Computed values

| compound | symmetry | system | theory | calculated VBM–CBM gap [eV] | measured |
|---|---|---|---|---|---|
| Ba2SeH2 | P-3m1, no. 164 | under 8 GPa | BLYP | 2.1 | - |
| Rh5Ag | P4/mmm, no. 123 | under 4 GPa | DFT-PBEsol | 0.0 | - |
| ScAlN2 | P4/mmm, no. 123 | -1.2% (001) biaxial strain | DFT-PBEsol | 0.5 | - |
| Sr2SiSe5 | Cm | on the lattice of Ba2SiSe5 | DFT-HSE06 | 2.1 | - |
| Li2MgGeTe4 | I-4, no. 82 | +2% (001) biaxial strain | GLLB-SC | 2.0 | - |
| Hg6SeS5 | P1, no. 1 | - | GW (G0W0@r2SCAN) | 2.3 | - |
| KHCl2 | I4/mcm, no. 140 | fixed KHBr2 cell | DFT (LDA) | 5.1 | - |
| B2AsSb | R3m, no. 160 | - | evGW0@r2SCAN | 1.2 | - |
| LaAg3Ga | Cm, no. 8 | - | DFT-PBEsol | 0.0 | - |
| AgTeO | P1, no. 1 | -3% biaxial strain in (001), no Poisson relaxation | HSE12 | 1.1 | - |
| CuNCO | Cmcm | - | r2SCAN+D4 | 1.9 | - |
| MoN | P6_3/mmc, no. 194 | +1% uniaxial deformation along [0001], cell otherwise fixed | DFT-PBEsol | 0.0 | unstrained MoN (P63mc): band gap 0 eV (a metal, no gap) |
| CsLiZnTe2 | I-4m2, no. 119 | - | HISS+SOC | 2.4 | - |
| CdZrAg | P6_3/mmc, no. 194 | - | TM | 0.0 | - |
| zinc-blende CdS | - | - | r2SCANh | 2.1 | band gap 2.4 eV (sphalerite) |
| Y3O4I | P4/mmm, no. 123 | - | DFT-HSE06 | 3.0 | - |